{"compound": "Ba2FeNbO6", "space_group": "Amm2", "method": "PBE", "lattice constant a [Å]": 8.474, "lattice constant b [Å]": 5.719, "lattice constant c [Å]": 5.723, "density [g/cm³]": 6.219, "mean distance to the nearest neighbour [Å]": 2.145}
{"compound": "In2Ga2SSe3", "space_group": "P3m1", "system": "+2.4% biaxial strain in the (0001) plane", "method": "vdW-DF", "volume [Å³/atom]": 31.2}
{"compound": "Ni2CoRuSi8", "space_group": "#8", "system": "uniaxial [100] strain of +1%", "method": "SevenNet-0 (machine-learned potential)", "volume [Å³/atom]": 13.7}
{"compound": "AlIr", "space_group": "#62", "measured": "AlIr (Pm-3m): formation enthalpy = -185.5 kJ/mol (powder, direct synthesis calorimetry)", "method": "r2SCAN", "energy of formation [eV/atom]": -0.72}
{"compound": "TaK2PO6", "space_group": "#225", "method": "PBEsol", "Poisson's ratio (Hill average)": 0.214, "longitudinal speed of sound in a polycrystal [km/s]": 8.369, "transverse speed of sound in a polycrystal [km/s]": 5.049, "elastic Debye temperature [K]": 759.0}
{"compound": "WMoTe4", "space_group": "P-6m2", "method": "LDA", "calculated band gap [eV]": 0.73}
{"compound": "HfZr3Se8", "space_group": "Amm2", "method": "PBEsol", "remark": "doubtful: the gap is so narrow that the bands may be inverted", "hole mass (harmonic mean over directions) [m_e]": 0.242}
{"compound": "CdO", "system": "sheet", "method": "SCAN", "electron affinity [eV]": 4.43}
{"compound": "PtSnS4", "space_group": "#164", "method": "PBE+D3(BJ)", "lattice constant a [Å]": 3.614, "lattice constant c [Å]": 10.66, "density [g/cm³]": 6.089, "mean distance to the nearest neighbour [Å]": 2.485}
{"compound": "IrPS", "space_group": "#31", "method": "LDA", "mean electron mass [m_e]": 0.42}
{"compound": "InGaAs2", "space_group": "#156", "method": "LDA", "remark": "without LO-TO splitting", "top optical phonon [cm-1]": 259}
{"compound": "MnFe2", "space_group": "#139", "method": "LAK", "remark": "doubtful: it relaxed to a cell whose proportions differ from the given one's by over 8%", "density of states within about 0.2 eV of the Fermi level [states/eV per atom]": 0.747, "mean Fermi velocity [10⁵ m/s]": 4.094, "spin polarisation near the Fermi level [%]": -63.36, "largest spin moment on one atom [μB]": 3.723}
{"compound": "TiZrSr2O6", "space_group": "#123", "method": "PBE", "remark": "doubtful", "mean electron mass [m_e]": 0.70}
{"compound": "Te-I", "system": "(0001)-plane biaxial strain: +2%", "method": "r2SCAN+D4", "energy relative to the unstrained cell [meV/atom]": 1.603, "mean in-plane stress, positive in tension [GPa]": 0.382}
{"compound": "half-Heusler MnPtSn", "space_group": "F-43m", "measured": "ordered moment = 3.52 μB (cubic half-Heusler, for Mn, 2 K, powder neutron diffraction)", "method": "PBE", "density of states within about 0.2 eV of the Fermi level [states/eV per atom]": 0.609, "mean Fermi velocity [10⁵ m/s]": 5.177, "spin polarisation near the Fermi level [%]": -19.93, "largest spin moment on one atom [μB]": 3.638}
{"compound": "ZrHfO4", "space_group": "#4", "system": "+3.6% biaxial strain in (010), no Poisson relaxation", "method": "PBEsol", "mean distance to the nearest neighbour [Å]": 2.087, "shortest distance from O to its first shell of neighbours [Å]": 2.049, "longest distance from O to its first shell of neighbours [Å]": 2.373}
{"compound": "SnTiSr2O6", "space_group": "#123", "system": "pressure: 16 GPa", "method": "LDA", "lattice constant a [Å]": 5.440, "lattice constant c [Å]": 3.860, "density [g/cm³]": 6.364, "mean distance to the nearest neighbour [Å]": 2.060, "shortest distance from O to its first shell of neighbours [Å]": 1.874, "longest distance from O to its first shell of neighbours [Å]": 1.973}
{"compound": "Cu2S", "space_group": "#224", "measured": "Cu2S (P43212): volume = 15.02 Å³/atom (diffraction)", "method": "r2SCAN", "volume [Å³/atom]": 19.7}
{"compound": "GeSi4C4Sn", "space_group": "P3m1", "system": "+1.5% biaxial strain in the (0001) plane, other dimensions held", "method": "GFN1-xTB (tight binding)", "density of states within about 0.2 eV of the Fermi level [states/eV per atom]": 0.325, "energy relative to the unstrained cell [meV/atom]": 6.980, "mean in-plane stress, positive in tension [GPa]": 5.125}
{"compound": "V3InO6", "space_group": "R3", "system": "spins ferromagnetic", "method": "r2SCAN", "largest spin moment on one atom [μB]": 1.308}
{"compound": "MnGeO3", "space_group": "#161", "method": "LDA", "remark": "doubtful: it includes the strain energy of another functional's geometry", "energy of formation [eV/atom]": -1.72}
{"compound": "Janus PtSSe", "space_group": "#156", "system": "(0001)-plane biaxial strain: +2.4%", "method": "PBE+D3(BJ)", "volume [Å³/atom]": 18.6}
{"compound": "WZrN2", "space_group": "#166", "method": "r2SCAN", "density of states within about 0.2 eV of the Fermi level [states/eV per atom]": 0.453, "mean Fermi velocity [10⁵ m/s]": 6.181}
{"compound": "Sn3Ge2Si", "space_group": "#8", "method": "LDA", "remark": "doubtful: it includes the strain energy of another functional's geometry", "energy of formation [eV/atom]": 0.08}
{"compound": "K3Cl2Br", "space_group": "P-3m1", "system": "+1% biaxial strain in the (0001) plane", "method": "SCAN", "calculated band gap [eV]": 5.20}
{"compound": "AlSc4N5", "space_group": "#166", "method": "SevenNet-0+D3(BJ) (machine-learned potential)", "lowest optical phonon at the zone centre (negative if imaginary) [cm⁻¹]": 116.6}
{"compound": "tetragonal BaTiO3", "space_group": "P4mm", "measured": "smallest direct gap = 3.13 eV (tetragonal, single crystal, 298 K, from k^2 extrapolation, optical absorption edge)", "method": "GW (G₀W₀@PBE)", "calculated smallest direct gap [eV]": 3.644}
{"compound": "InAlSb2", "space_group": "P3m1", "system": "-1% biaxial strain in the (0001) plane", "method": "HSE06", "calculated smallest direct gap [eV]": 1.040}
{"compound": "MoRu", "space_group": "Amm2", "method": "PBEsol", "volume [Å³/atom]": 14.4}
{"compound": "AlBNP", "space_group": "#8", "system": "uniaxial [001] strain of +1%", "method": "PBEsol", "density of states within about 0.2 eV of the Fermi level [states/eV per atom]": 0.129, "energy relative to the unstrained cell [meV/atom]": 0.767, "uniaxial stress, positive in tension [GPa]": 2.178}
{"compound": "PtHfS2Se2", "space_group": "#156", "method": "PBE+D3(BJ)", "energy of formation [eV/atom]": -1.01}
{"compound": "Zr2SrPbO6", "space_group": "#123", "method": "PBEsol", "energy of formation [eV/atom]": -2.94}